{"compound": "Li2MgNiO4", "space_group": "P2/c", "method": "r2SCAN, harmonic", "r2SCAN-calculated lowest optical vibrational frequency at Γ (minus sign for imaginary modes) [cm⁻¹]": 198, "highest optical phonon frequency at the Gamma point calculated with r2SCAN without LO/TO splitting [cm⁻¹]": 626, "lowest cell-doubling phonon frequency (r2SCAN, negative if imaginary) [cm⁻¹]": 94, "frequency of the leading phonon instability in r²SCAN (negative, 0 if no mode is unstable) [cm⁻¹]": 0, "highest phonon frequency calculated with r2SCAN [cm⁻¹]": 672, "first moment of the normalized r2SCAN phonon density of states [cm⁻¹]": 415}
{"compound": "monoclinic Ga5Ta2Ti2Sb3", "space_group": "P2, monoclinic", "system": "element: Sb", "method": "r2SCAN+rVV10, harmonic", "r2SCAN-calculated lowest optical vibrational frequency at Γ (minus sign for imaginary modes) [cm⁻¹]": 64, "highest optical phonon frequency at the Gamma point calculated with r2SCAN without LO/TO splitting [cm⁻¹]": 305, "lowest cell-doubling phonon frequency (r2SCAN, negative if imaginary) [cm⁻¹]": 38, "frequency of the leading phonon instability in r²SCAN (negative, 0 if no mode is unstable) [cm⁻¹]": 0, "highest phonon frequency calculated with r2SCAN [cm⁻¹]": 307, "first moment of the normalized r2SCAN phonon density of states [cm⁻¹]": 159}
{"compound": "orthorhombic ScTe3", "space_group": "Cmcm, orthorhombic", "method": "r2SCAN+rVV10, harmonic", "r2SCAN-calculated lowest optical vibrational frequency at Γ (minus sign for imaginary modes) [cm⁻¹]": 30, "highest optical phonon frequency at the Gamma point calculated with r2SCAN without LO/TO splitting [cm⁻¹]": 205, "lowest cell-doubling phonon frequency (r2SCAN, negative if imaginary) [cm⁻¹]": 15, "frequency of the leading phonon instability in r²SCAN (negative, 0 if no mode is unstable) [cm⁻¹]": 0, "highest phonon frequency calculated with r2SCAN [cm⁻¹]": 205, "first moment of the normalized r2SCAN phonon density of states [cm⁻¹]": 109}
{"compound": "tetragonal Ni5CoSi2", "space_group": "P4/mmm, tetragonal", "method": "r2SCAN, harmonic", "r2SCAN-calculated lowest optical vibrational frequency at Γ (minus sign for imaginary modes) [cm⁻¹]": 151, "highest optical phonon frequency at the Gamma point calculated with r2SCAN without LO/TO splitting [cm⁻¹]": 344, "lowest cell-doubling phonon frequency (r2SCAN, negative if imaginary) [cm⁻¹]": 80, "frequency of the leading phonon instability in r²SCAN (negative, 0 if no mode is unstable) [cm⁻¹]": 0, "highest phonon frequency calculated with r2SCAN [cm⁻¹]": 359, "first moment of the normalized r2SCAN phonon density of states [cm⁻¹]": 237}
{"compound": "MgO", "space_group": "P63/mmc", "method": "r2SCAN, harmonic", "r2SCAN-calculated lowest optical vibrational frequency at Γ (minus sign for imaginary modes) [cm⁻¹]": 76, "highest optical phonon frequency at the Gamma point calculated with r2SCAN without LO/TO splitting [cm⁻¹]": 718, "lowest cell-doubling phonon frequency (r2SCAN, negative if imaginary) [cm⁻¹]": 44, "frequency of the leading phonon instability in r²SCAN (negative, 0 if no mode is unstable) [cm⁻¹]": 0, "highest phonon frequency calculated with r2SCAN [cm⁻¹]": 720, "first moment of the normalized r2SCAN phonon density of states [cm⁻¹]": 400, "expt.": "MgO (rocksalt, Fm-3m): highest zone-centre phonon 396 cm⁻¹ (single crystal, 300 K, infrared spectroscopic ellipsometry)"}
{"compound": "orthorhombic As2SeS2", "space_group": "Pmn21, orthorhombic", "method": "r2SCAN+rVV10, harmonic", "r2SCAN-calculated lowest optical vibrational frequency at Γ (minus sign for imaginary modes) [cm⁻¹]": 39, "highest optical phonon frequency at the Gamma point calculated with r2SCAN without LO/TO splitting [cm⁻¹]": 381, "lowest cell-doubling phonon frequency (r2SCAN, negative if imaginary) [cm⁻¹]": 13, "frequency of the leading phonon instability in r²SCAN (negative, 0 if no mode is unstable) [cm⁻¹]": 0, "highest phonon frequency calculated with r2SCAN [cm⁻¹]": 386, "first moment of the normalized r2SCAN phonon density of states [cm⁻¹]": 189}
{"compound": "rhombohedral NaSnCl3 (sodium tin trichloride)", "space_group": "R3c, rhombohedral", "method": "r2SCAN+rVV10, harmonic", "r2SCAN-calculated lowest optical vibrational frequency at Γ (minus sign for imaginary modes) [cm⁻¹]": 48, "highest optical phonon frequency at the Gamma point calculated with r2SCAN without LO/TO splitting [cm⁻¹]": 253, "lowest cell-doubling phonon frequency (r2SCAN, negative if imaginary) [cm⁻¹]": 14, "frequency of the leading phonon instability in r²SCAN (negative, 0 if no mode is unstable) [cm⁻¹]": 0, "highest phonon frequency calculated with r2SCAN [cm⁻¹]": 260, "first moment of the normalized r2SCAN phonon density of states [cm⁻¹]": 132}
{"compound": "Zn2GaO2N", "space_group": "P63mc", "method": "r2SCAN, harmonic", "r2SCAN-calculated lowest optical vibrational frequency at Γ (minus sign for imaginary modes) [cm⁻¹]": 50, "highest optical phonon frequency at the Gamma point calculated with r2SCAN without LO/TO splitting [cm⁻¹]": 627, "lowest cell-doubling phonon frequency (r2SCAN, negative if imaginary) [cm⁻¹]": 30, "frequency of the leading phonon instability in r²SCAN (negative, 0 if no mode is unstable) [cm⁻¹]": 0, "highest phonon frequency calculated with r2SCAN [cm⁻¹]": 711, "first moment of the normalized r2SCAN phonon density of states [cm⁻¹]": 352}
{"compound": "orthorhombic Ni3Ge2", "space_group": "Pmmn, orthorhombic", "method": "r2SCAN, harmonic", "r2SCAN-calculated lowest optical vibrational frequency at Γ (minus sign for imaginary modes) [cm⁻¹]": 75, "highest optical phonon frequency at the Gamma point calculated with r2SCAN without LO/TO splitting [cm⁻¹]": 319, "lowest cell-doubling phonon frequency (r2SCAN, negative if imaginary) [cm⁻¹]": 25, "frequency of the leading phonon instability in r²SCAN (negative, 0 if no mode is unstable) [cm⁻¹]": 0, "highest phonon frequency calculated with r2SCAN [cm⁻¹]": 325, "first moment of the normalized r2SCAN phonon density of states [cm⁻¹]": 178}
{"compound": "Ag2ZnI4", "space_group": "Fd-3m", "system": "element: Ag", "method": "r2SCAN+rVV10, harmonic", "r2SCAN-calculated lowest optical vibrational frequency at Γ (minus sign for imaginary modes) [cm⁻¹]": 20, "highest optical phonon frequency at the Gamma point calculated with r2SCAN without LO/TO splitting [cm⁻¹]": 159, "lowest cell-doubling phonon frequency (r2SCAN, negative if imaginary) [cm⁻¹]": 16, "frequency of the leading phonon instability in r²SCAN (negative, 0 if no mode is unstable) [cm⁻¹]": 0, "highest phonon frequency calculated with r2SCAN [cm⁻¹]": 177, "first moment of the normalized r2SCAN phonon density of states [cm⁻¹]": 79}
{"compound": "rhombohedral CuOs5V3Ge", "space_group": "R3m, rhombohedral", "system": "element: Ge", "method": "r2SCAN, harmonic", "r2SCAN-calculated lowest optical vibrational frequency at Γ (minus sign for imaginary modes) [cm⁻¹]": 94, "highest optical phonon frequency at the Gamma point calculated with r2SCAN without LO/TO splitting [cm⁻¹]": 294, "lowest cell-doubling phonon frequency (r2SCAN, negative if imaginary) [cm⁻¹]": 48, "frequency of the leading phonon instability in r²SCAN (negative, 0 if no mode is unstable) [cm⁻¹]": 0, "highest phonon frequency calculated with r2SCAN [cm⁻¹]": 340, "first moment of the normalized r2SCAN phonon density of states [cm⁻¹]": 181}
{"compound": "monoclinic Mn3CoN4", "space_group": "C2/m, monoclinic", "method": "r2SCAN, harmonic", "r2SCAN-calculated lowest optical vibrational frequency at Γ (minus sign for imaginary modes) [cm⁻¹]": 177, "highest optical phonon frequency at the Gamma point calculated with r2SCAN without LO/TO splitting [cm⁻¹]": 466, "lowest cell-doubling phonon frequency (r2SCAN, negative if imaginary) [cm⁻¹]": 128, "frequency of the leading phonon instability in r²SCAN (negative, 0 if no mode is unstable) [cm⁻¹]": 0, "highest phonon frequency calculated with r2SCAN [cm⁻¹]": 531, "first moment of the normalized r2SCAN phonon density of states [cm⁻¹]": 321}
{"compound": "rhombohedral NiCaO2", "space_group": "R-3m, rhombohedral", "method": "harmonic phonons (r2SCAN, with PBEsol+U's Born charges)", "r2SCAN-calculated lowest optical vibrational frequency at Γ (minus sign for imaginary modes) [cm⁻¹]": 186, "highest optical phonon frequency at the Gamma point calculated with r2SCAN without LO/TO splitting [cm⁻¹]": 516, "lowest cell-doubling phonon frequency (r2SCAN, negative if imaginary) [cm⁻¹]": 123, "frequency of the leading phonon instability in r²SCAN (negative, 0 if no mode is unstable) [cm⁻¹]": 0, "highest phonon frequency calculated with r2SCAN [cm⁻¹]": 581, "first moment of the normalized r2SCAN phonon density of states [cm⁻¹]": 314}
{"compound": "wurtzite LiF", "space_group": "P63mc", "method": "r2SCAN, harmonic", "r2SCAN-calculated lowest optical vibrational frequency at Γ (minus sign for imaginary modes) [cm⁻¹]": 152, "highest optical phonon frequency at the Gamma point calculated with r2SCAN without LO/TO splitting [cm⁻¹]": 547, "lowest cell-doubling phonon frequency (r2SCAN, negative if imaginary) [cm⁻¹]": 108, "frequency of the leading phonon instability in r²SCAN (negative, 0 if no mode is unstable) [cm⁻¹]": 0, "highest phonon frequency calculated with r2SCAN [cm⁻¹]": 690, "first moment of the normalized r2SCAN phonon density of states [cm⁻¹]": 359, "expt.": "LiF (Fm-3m): highest zone-centre phonon 305.2 cm⁻¹"}
{"compound": "ScHf7Os8", "space_group": "Pm-3m", "method": "r2SCAN, harmonic", "r2SCAN-calculated lowest optical vibrational frequency at Γ (minus sign for imaginary modes) [cm⁻¹]": 108, "highest optical phonon frequency at the Gamma point calculated with r2SCAN without LO/TO splitting [cm⁻¹]": 287, "lowest cell-doubling phonon frequency (r2SCAN, negative if imaginary) [cm⁻¹]": 64, "frequency of the leading phonon instability in r²SCAN (negative, 0 if no mode is unstable) [cm⁻¹]": 0, "highest phonon frequency calculated with r2SCAN [cm⁻¹]": 287, "first moment of the normalized r2SCAN phonon density of states [cm⁻¹]": 153}
{"compound": "ScVCoB6", "space_group": "Pbam", "method": "r2SCAN, harmonic", "r2SCAN-calculated lowest optical vibrational frequency at Γ (minus sign for imaginary modes) [cm⁻¹]": 168, "highest optical phonon frequency at the Gamma point calculated with r2SCAN without LO/TO splitting [cm⁻¹]": 1028, "lowest cell-doubling phonon frequency (r2SCAN, negative if imaginary) [cm⁻¹]": 93, "frequency of the leading phonon instability in r²SCAN (negative, 0 if no mode is unstable) [cm⁻¹]": 0, "highest phonon frequency calculated with r2SCAN [cm⁻¹]": 1028, "first moment of the normalized r2SCAN phonon density of states [cm⁻¹]": 520}
{"compound": "hexagonal Sc2SiBSe", "space_group": "P-6m2, hexagonal", "method": "r2SCAN, harmonic", "r2SCAN-calculated lowest optical vibrational frequency at Γ (minus sign for imaginary modes) [cm⁻¹]": 169, "highest optical phonon frequency at the Gamma point calculated with r2SCAN without LO/TO splitting [cm⁻¹]": 667, "lowest cell-doubling phonon frequency (r2SCAN, negative if imaginary) [cm⁻¹]": 100, "frequency of the leading phonon instability in r²SCAN (negative, 0 if no mode is unstable) [cm⁻¹]": 0, "highest phonon frequency calculated with r2SCAN [cm⁻¹]": 672, "first moment of the normalized r2SCAN phonon density of states [cm⁻¹]": 294}
{"compound": "LiSi3As3", "space_group": "C2/m", "system": "element: Li", "method": "r2SCAN+rVV10, harmonic", "r2SCAN-calculated lowest optical vibrational frequency at Γ (minus sign for imaginary modes) [cm⁻¹]": 49, "highest optical phonon frequency at the Gamma point calculated with r2SCAN without LO/TO splitting [cm⁻¹]": 539, "lowest cell-doubling phonon frequency (r2SCAN, negative if imaginary) [cm⁻¹]": 17, "frequency of the leading phonon instability in r²SCAN (negative, 0 if no mode is unstable) [cm⁻¹]": 0, "highest phonon frequency calculated with r2SCAN [cm⁻¹]": 539, "first moment of the normalized r2SCAN phonon density of states [cm⁻¹]": 254}
{"compound": "monoclinic Ga4Hg2GeSiP8", "space_group": "Pm, monoclinic", "method": "r2SCAN, harmonic", "r2SCAN-calculated lowest optical vibrational frequency at Γ (minus sign for imaginary modes) [cm⁻¹]": 45, "highest optical phonon frequency at the Gamma point calculated with r2SCAN without LO/TO splitting [cm⁻¹]": 478, "lowest cell-doubling phonon frequency (r2SCAN, negative if imaginary) [cm⁻¹]": 43, "frequency of the leading phonon instability in r²SCAN (negative, 0 if no mode is unstable) [cm⁻¹]": 0, "highest phonon frequency calculated with r2SCAN [cm⁻¹]": 491, "first moment of the normalized r2SCAN phonon density of states [cm⁻¹]": 242}
{"compound": "CdTeSe", "space_group": "P213", "system": "element: Te", "method": "r2SCAN+rVV10, harmonic", "r2SCAN-calculated lowest optical vibrational frequency at Γ (minus sign for imaginary modes) [cm⁻¹]": 36, "highest optical phonon frequency at the Gamma point calculated with r2SCAN without LO/TO splitting [cm⁻¹]": 226, "lowest cell-doubling phonon frequency (r2SCAN, negative if imaginary) [cm⁻¹]": 33, "frequency of the leading phonon instability in r²SCAN (negative, 0 if no mode is unstable) [cm⁻¹]": 0, "highest phonon frequency calculated with r2SCAN [cm⁻¹]": 227, "first moment of the normalized r2SCAN phonon density of states [cm⁻¹]": 107}
{"compound": "orthorhombic Ni11Ti3H2", "space_group": "Cmmm, orthorhombic", "method": "r2SCAN, harmonic", "r2SCAN-calculated lowest optical vibrational frequency at Γ (minus sign for imaginary modes) [cm⁻¹]": 94, "highest optical phonon frequency at the Gamma point calculated with r2SCAN without LO/TO splitting [cm⁻¹]": 825, "lowest cell-doubling phonon frequency (r2SCAN, negative if imaginary) [cm⁻¹]": 48, "frequency of the leading phonon instability in r²SCAN (negative, 0 if no mode is unstable) [cm⁻¹]": 0, "highest phonon frequency calculated with r2SCAN [cm⁻¹]": 870, "first moment of the normalized r2SCAN phonon density of states [cm⁻¹]": 274}
{"compound": "cubic Al8Ir16HfSc7", "space_group": "Fm-3m, cubic", "method": "r2SCAN, harmonic", "r2SCAN-calculated lowest optical vibrational frequency at Γ (minus sign for imaginary modes) [cm⁻¹]": 95, "highest optical phonon frequency at the Gamma point calculated with r2SCAN without LO/TO splitting [cm⁻¹]": 389, "lowest cell-doubling phonon frequency (r2SCAN, negative if imaginary) [cm⁻¹]": 60, "frequency of the leading phonon instability in r²SCAN (negative, 0 if no mode is unstable) [cm⁻¹]": 0, "highest phonon frequency calculated with r2SCAN [cm⁻¹]": 389, "first moment of the normalized r2SCAN phonon density of states [cm⁻¹]": 204}
{"compound": "Ta4PtP", "space_group": "P4/mcc", "system": "element: Pt", "method": "r2SCAN, harmonic", "r2SCAN-calculated lowest optical vibrational frequency at Γ (minus sign for imaginary modes) [cm⁻¹]": 65, "highest optical phonon frequency at the Gamma point calculated with r2SCAN without LO/TO splitting [cm⁻¹]": 384, "lowest cell-doubling phonon frequency (r2SCAN, negative if imaginary) [cm⁻¹]": 30, "frequency of the leading phonon instability in r²SCAN (negative, 0 if no mode is unstable) [cm⁻¹]": 0, "highest phonon frequency calculated with r2SCAN [cm⁻¹]": 384, "first moment of the normalized r2SCAN phonon density of states [cm⁻¹]": 160}
{"compound": "rhombohedral In8Ag6Cu3Eu2", "space_group": "R-3m, rhombohedral", "method": "r2SCAN, harmonic", "r2SCAN-calculated lowest optical vibrational frequency at Γ (minus sign for imaginary modes) [cm⁻¹]": 43, "highest optical phonon frequency at the Gamma point calculated with r2SCAN without LO/TO splitting [cm⁻¹]": 169, "lowest cell-doubling phonon frequency (r2SCAN, negative if imaginary) [cm⁻¹]": 39, "frequency of the leading phonon instability in r²SCAN (negative, 0 if no mode is unstable) [cm⁻¹]": 0, "highest phonon frequency calculated with r2SCAN [cm⁻¹]": 186, "first moment of the normalized r2SCAN phonon density of states [cm⁻¹]": 99}
{"compound": "cubic Bi4Ba3O12", "space_group": "Im-3m, cubic", "method": "r2SCAN, harmonic", "r2SCAN-calculated lowest optical vibrational frequency at Γ (minus sign for imaginary modes) [cm⁻¹]": 40, "highest optical phonon frequency at the Gamma point calculated with r2SCAN without LO/TO splitting [cm⁻¹]": 526, "lowest cell-doubling phonon frequency (r2SCAN, negative if imaginary) [cm⁻¹]": 40, "frequency of the leading phonon instability in r²SCAN (negative, 0 if no mode is unstable) [cm⁻¹]": 0, "highest phonon frequency calculated with r2SCAN [cm⁻¹]": 529, "first moment of the normalized r2SCAN phonon density of states [cm⁻¹]": 239}
{"compound": "rhombohedral ScAgSe2", "space_group": "R3m, rhombohedral", "system": "element: Ag", "method": "r2SCAN+rVV10, harmonic", "r2SCAN-calculated lowest optical vibrational frequency at Γ (minus sign for imaginary modes) [cm⁻¹]": 48, "highest optical phonon frequency at the Gamma point calculated with r2SCAN without LO/TO splitting [cm⁻¹]": 286, "lowest cell-doubling phonon frequency (r2SCAN, negative if imaginary) [cm⁻¹]": 14, "frequency of the leading phonon instability in r²SCAN (negative, 0 if no mode is unstable) [cm⁻¹]": 0, "highest phonon frequency calculated with r2SCAN [cm⁻¹]": 310, "first moment of the normalized r2SCAN phonon density of states [cm⁻¹]": 139}
{"compound": "Sr2Zr7O16", "space_group": "P-1", "method": "r2SCAN, harmonic", "r2SCAN-calculated lowest optical vibrational frequency at Γ (minus sign for imaginary modes) [cm⁻¹]": 70, "highest optical phonon frequency at the Gamma point calculated with r2SCAN without LO/TO splitting [cm⁻¹]": 745, "lowest cell-doubling phonon frequency (r2SCAN, negative if imaginary) [cm⁻¹]": -29, "frequency of the leading phonon instability in r²SCAN (negative, 0 if no mode is unstable) [cm⁻¹]": -29, "highest phonon frequency calculated with r2SCAN [cm⁻¹]": 757}
{"compound": "cubic Ga3Mg8BaK3F24", "space_group": "Pm-3m, cubic", "system": "element: Ga", "method": "r2SCAN, harmonic", "r2SCAN-calculated lowest optical vibrational frequency at Γ (minus sign for imaginary modes) [cm⁻¹]": 11, "highest optical phonon frequency at the Gamma point calculated with r2SCAN without LO/TO splitting [cm⁻¹]": 514, "lowest cell-doubling phonon frequency (r2SCAN, negative if imaginary) [cm⁻¹]": -9, "highest phonon frequency calculated with r2SCAN [cm⁻¹]": 562}
{"compound": "rhombohedral AlNiPrCaO6", "space_group": "R3, rhombohedral", "system": "element: Ni", "method": "r2SCAN, harmonic", "r2SCAN-calculated lowest optical vibrational frequency at Γ (minus sign for imaginary modes) [cm⁻¹]": 67, "highest optical phonon frequency at the Gamma point calculated with r2SCAN without LO/TO splitting [cm⁻¹]": 752, "lowest cell-doubling phonon frequency (r2SCAN, negative if imaginary) [cm⁻¹]": 84, "frequency of the leading phonon instability in r²SCAN (negative, 0 if no mode is unstable) [cm⁻¹]": 0, "highest phonon frequency calculated with r2SCAN [cm⁻¹]": 762, "first moment of the normalized r2SCAN phonon density of states [cm⁻¹]": 365}
{"compound": "tetragonal LiO2 (lithium superoxide)", "space_group": "P4/mbm, tetragonal", "method": "r2SCAN, harmonic", "r2SCAN-calculated lowest optical vibrational frequency at Γ (minus sign for imaginary modes) [cm⁻¹]": -30, "highest optical phonon frequency at the Gamma point calculated with r2SCAN without LO/TO splitting [cm⁻¹]": 1230, "lowest cell-doubling phonon frequency (r2SCAN, negative if imaginary) [cm⁻¹]": 40, "frequency of the leading phonon instability in r²SCAN (negative, 0 if no mode is unstable) [cm⁻¹]": -30, "highest phonon frequency calculated with r2SCAN [cm⁻¹]": 1230}
{"compound": "tetragonal ZnBi2O6", "space_group": "P42/mnm, tetragonal", "method": "r2SCAN, harmonic", "r2SCAN-calculated lowest optical vibrational frequency at Γ (minus sign for imaginary modes) [cm⁻¹]": 64, "highest optical phonon frequency at the Gamma point calculated with r2SCAN without LO/TO splitting [cm⁻¹]": 664, "lowest cell-doubling phonon frequency (r2SCAN, negative if imaginary) [cm⁻¹]": 41, "frequency of the leading phonon instability in r²SCAN (negative, 0 if no mode is unstable) [cm⁻¹]": 0, "highest phonon frequency calculated with r2SCAN [cm⁻¹]": 670, "first moment of the normalized r2SCAN phonon density of states [cm⁻¹]": 317}
{"compound": "rhombohedral TaMg3ON3", "space_group": "R3m, rhombohedral", "method": "r2SCAN, harmonic", "r2SCAN-calculated lowest optical vibrational frequency at Γ (minus sign for imaginary modes) [cm⁻¹]": 162, "highest optical phonon frequency at the Gamma point calculated with r2SCAN without LO/TO splitting [cm⁻¹]": 646, "lowest cell-doubling phonon frequency (r2SCAN, negative if imaginary) [cm⁻¹]": 102, "frequency of the leading phonon instability in r²SCAN (negative, 0 if no mode is unstable) [cm⁻¹]": 0, "highest phonon frequency calculated with r2SCAN [cm⁻¹]": 827, "first moment of the normalized r2SCAN phonon density of states [cm⁻¹]": 403}